First-principles data

1. Bi2W3O10(TeO3)2 in C2/c: r2SCAN shifted to the HSE06 gap refractive index at 589 nm (nearly perpendicular to the ab plane) 2.31, refractive index at 589 nm (along b) 2.36, refractive index at 589 nm (at 7° from a) 2.39
2. Rb2PtCl2F4 in I4/mmm, #139: r2SCAN shifted to the HSE06 gap refractive index at 589 nm (across c) 1.66, refractive index at 589 nm (along c) 1.91
3. monoclinic Fe$_3$OF$_5$ in Pm: r2SCAN+U shifted to the HSE06 gap refractive index at 589 nm (perpendicular to the ab plane) 1.74, refractive index at 589 nm (along a) 1.75, refractive index at 589 nm (along b) 1.98
4. monoclinic Al(OH)$_2$Cl·2H$_2$O in C2/c: r2SCAN+rVV10 shifted to the HSE06 gap refractive index at 589 nm (along b) 1.51, refractive index at 589 nm (at 7° from c) 1.52, refractive index at 589 nm (nearly perpendicular to the bc plane) 1.55
5. monoclinic NaIrH$_2$Cl$_8$ in C2/m: r2SCAN+rVV10 shifted to the HSE06 gap refractive index at 589 nm (along a) 1.80, refractive index at 589 nm (along b) 1.91, refractive index at 589 nm (along c) 2.48
6. orthorhombic RbAgAc$_2$F$_8$ in Pmmm: r2SCAN shifted to the HSE06 gap refractive index at 589 nm (along a) 1.54, refractive index at 589 nm (along b) 1.53, refractive index at 589 nm (along c) 1.54
7. vaterite-type yttrium orthoborate in C2/c: r2SCAN shifted to the HSE06 gap refractive index at 589 nm (along b) 1.80, refractive index at 589 nm (at 7° from a) 1.80, refractive index at 589 nm (nearly perpendicular to the ab plane) 1.81
8. Hf2SnF11 in Ibam: r2SCAN shifted to the HSE06 gap refractive index at 589 nm (along a) 1.34, refractive index at 589 nm (along b) 1.17, refractive index at 589 nm (along c) 1.11
9. orthorhombic C$_5$H$_4$ClN$_3$O$_2$ in Pnma: r2SCAN+rVV10 shifted to the HSE06 gap refractive index at 589 nm (along a) 2.15, refractive index at 589 nm (along b) 1.53, refractive index at 589 nm (along c) 2.21
10. monoclinic C$_{16}$H$_{16}$N$_6$O$_8$ in C2: r2SCAN+rVV10 shifted to the HSE06 gap refractive index at 589 nm (at 7° from a) 1.59, refractive index at 589 nm (along b) 1.85, refractive index at 589 nm (nearly perpendicular to the ab plane) 1.98
11. tetragonal RbPb$_2$Br$_5$ in I4/mcm: r2SCAN+rVV10 shifted to the HSE06 gap refractive index at 589 nm (across c) 2.31, refractive index at 589 nm (along c) 2.22
12. MgWO4 in C2/c: r2SCAN shifted to the HSE06 gap refractive index at 589 nm (along b) 2.04, refractive index at 589 nm (nearly perpendicular to the ab plane) 2.08, refractive index at 589 nm (at 6° from a) 2.20 [experimental value: MgWO4 (P2/c): refractive index 2.0478 (at 633 nm, middle principal value, prism coupler)]